{"formula": "ScIrGa2", "sg": "Cmcm", "case": "at 4.5 GPa", "xc": "HSE06", "density of electronic states g(E) within roughly 0.2 eV on either side of the Fermi level [states/eV per atom]": 0.455}
{"formula": "WMoIrCo", "sg": "Pmmm", "xc": "r2SCAN+rVV10", "volume [Å^3/atom]": 13.8}
{"formula": "Sr3Bi2S4Te2", "sg": "R-3m", "xc": "rVV10", "calculated lowest direct bandgap [eV]": 0.946}
{"formula": "ordered Ga₀.₈₇₅Al₀.₁₂₅As₀.₈₇₅P₀.₁₂₅", "sg": "R3m, #160", "xc": "PET-MAD-S 1.6+D3(BJ) (machine-learned potential)", "elastic stiffness coefficient c44 [GPa]": 37.16, "isotropic Poisson ratio (VRH)": 0.244, "theoretical Vickers hardness (H_v, empirical model) [GPa]": 6.326, "speed of sound (longitudinal, polycrystalline) [km s⁻¹]": 4.967, "speed of sound (shear waves, polycrystal) [km s⁻¹]": 2.889, "Debye characteristic temperature from elastic data [K]": 339.9}
{"formula": "tetragonal Fe₂B", "sg": "I4/mcm, #140", "case": "at 8 GPa", "xc": "optB88-vdW", "magnetic moment [μB per atom]": 1.18, "measured": "Fe2B (I4/mcm) at ambient pressure: saturation moment per atom = 1.27 μB (extrapolated to 0 K)"}
{"formula": "Hf₂V₃Ag", "sg": "R-3m, #166", "xc": "GGA-PBEsol", "bulk modulus [GPa]": 162}
{"formula": "LiCu₃TiSe₄", "sg": "P-43m, #215", "xc": "r²SCAN", "conduction-band effective mass [m_0]": 1.46}
{"formula": "RhCd₂", "sg": "P4/mmm, #123", "xc": "MACE-MPA-0 (machine-learned potential)", "volume [Å^3/atom]": 21.9}
{"formula": "MgTe", "sg": "R-3m, #166", "xc": "r2SCAN+D3(BJ)", "length of lattice vector a [angstrom]": 4.618, "unit cell dimension c [angstrom]": 21.32, "mass per unit volume [g cm⁻³]": 3.845, "average nearest-neighbour interatomic distance [angstrom]": 2.779, "measured": "MgTe (wurtzite, P63mc): density = 3.85 g/cm³"}
{"formula": "TeO2", "sg": "Fdd2", "case": "+3% shear strain between [100] and [010]", "xc": "r²SCAN", "remark": "without LO-TO splitting", "highest optical phonon frequency at Γ [1/cm]": 764, "measured": "TeO2 (P41212): highest zone-centre phonon = 786 cm⁻¹ (at 85 K, by Raman scattering, on a single crystal)"}
{"formula": "SrCa2Zn2Ga2", "sg": "R-3m", "xc": "r²SCAN", "mass per unit volume [g cm⁻³]": 4.062, "average nearest-neighbour interatomic distance [angstrom]": 2.845, "length of lattice vector a [angstrom]": 4.530, "unit cell dimension c [angstrom]": 30.22, "Ca-site bond length averaged over the 10 nearest neighbours [angstrom]": 3.280}
{"formula": "WGeSi", "sg": "I4mm", "xc": "r²SCAN", "electron-phonon resistivity at 300 K [uOhm cm]": 14.9}
{"formula": "SrCuP", "sg": "P6₃/mmc, #194", "case": "on the lattice of BaCuP", "xc": "HSE06", "minimum optical phonon frequency ω_min at the Γ point (imaginary modes negative) [1/cm]": 74.80}
{"formula": "tetragonal zircon BiVO₄", "case": "+1.6% uniaxial strain along [100]", "xc": "r²SCAN", "volume [Å^3/atom]": 14.5, "measured": "unstrained BiVO4 (I41/amd): volume = 14.63 Å³/atom (diffraction)"}
{"formula": "antiperovskite Sc₃InN", "sg": "Pm-3m, #221", "xc": "r²SCAN", "length of lattice vector a [angstrom]": 4.455, "mass per unit volume [g cm⁻³]": 4.954, "average nearest-neighbour interatomic distance [angstrom]": 2.412, "avg. distance from Sc to its 2 NNs [angstrom]": 2.227, "measured": "a = 4.45 Å (powder)"}
{"formula": "Co₂NbV", "sg": "P4/mmm, #123", "xc": "GGA-PBEsol", "volume [Å^3/atom]": 12.4}
{"formula": "BaHfIrAl", "sg": "F-43m, #216", "xc": "PET-MAD-S 1.6 (machine-learned potential)", "minimum optical phonon frequency ω_min at the Γ point (imaginary modes negative) [1/cm]": 88.45}
{"formula": "ordered Cs₀.₅Rb₀.₅LaO₂", "sg": "P-6m2, #187", "xc": "GGA-PBEsol", "remark": "without LO-TO splitting", "highest optical phonon frequency at Γ [1/cm]": 425}
{"formula": "InPO4", "sg": "I-4", "xc": "GGA-PBEsol", "speed of sound (shear waves, polycrystal) [km s⁻¹]": 1.617, "Debye characteristic temperature from elastic data [K]": 207.0}
{"formula": "Sr2AgAuO4", "sg": "C2/m", "case": "-0.5% biaxial strain in the (100) plane", "xc": "PBEsol+D3(BJ)", "volume [Å^3/atom]": 14.8}
{"formula": "SnSi₂", "sg": "I-4m2, #119", "case": "at 6 GPa", "xc": "r²SCAN", "ΔV/V [%]": -6.789}
{"formula": "Cs₂KNaOI₂", "sg": "Immm, #71", "case": "+2.4% biaxial strain in the (001) plane", "xc": "GGA-PBEsol", "E_strain [meV atom⁻¹]": 5.062, "average in-plane stress (σ_xx + σ_yy)/2 (tensile > 0) [GPa]": 0.866}
{"formula": "Na₂CdSnSe₄", "sg": "I-4, #82", "case": "on the lattice of Na2CdSnS4", "xc": "DD-r2SCANH", "calculated electronic band gap [eV]": 3.21}
{"formula": "Ru₃Al", "sg": "Fm-3m, #225", "case": "on the lattice of Fe3Al", "xc": "HSE06", "minimum optical phonon frequency ω_min at the Γ point (imaginary modes negative) [1/cm]": 245.6}
{"formula": "CsInCdBr6", "sg": "P312", "xc": "HSE06", "calculated lowest direct bandgap [eV]": 3.933}
{"formula": "CaNiSe2", "sg": "Cmcm", "xc": "HSEsol", "volume [Å^3/atom]": 22.4}
{"formula": "Ga3AlN4", "sg": "Amm2", "xc": "DD-PBE0", "calculated lowest direct bandgap [eV]": 3.643, "measured": "Ga3AlN4 (alloy, P63mc): band gap = 3.95 eV (film, 106 nm, 300 K, spectroscopic ellipsometry)"}
{"formula": "MoPd3", "sg": "R-3m", "case": "+4.5% shear strain between [1-100] and [11-20]", "xc": "GGA-PBEsol", "minimum optical phonon frequency ω_min at the Γ point (imaginary modes negative) [1/cm]": 71.24}
{"formula": "BeCdZn2O4", "sg": "R3m", "xc": "r²SCAN", "remark": "doubtful", "orientationally averaged electronic relative permittivity ε_r,∞": 4.649, "directionally averaged long-wavelength refractive index": 2.156}
{"formula": "Cu3AuI4", "sg": "P-43m", "xc": "PBEsol+SOC", "conduction-band effective mass [m_0]": 0.09}
{"formula": "Ag₂ScInS₄", "sg": "I-4, #82", "xc": "GGA-PBEsol", "direction-averaged hole mass m_h (harmonic mean) [m_0]": 1.985, "G_H [GPa]": 11.50, "Young's modulus E in the Hill approximation [GPa]": 32.54, "Γ-point frequency of the computational cell's topmost phonon branch [1/cm]": 347.9, "ΔE_mix vs. I-42d AgInS₂ and I-42d AgScS₂ [meV atom⁻¹]": 7.521, "isotropic Poisson ratio (VRH)": 0.415}
{"formula": "TiNi₅", "sg": "Cmmm, #65", "xc": "LDA", "density of electronic states g(E) within roughly 0.2 eV on either side of the Fermi level [states/eV per atom]": 1.028}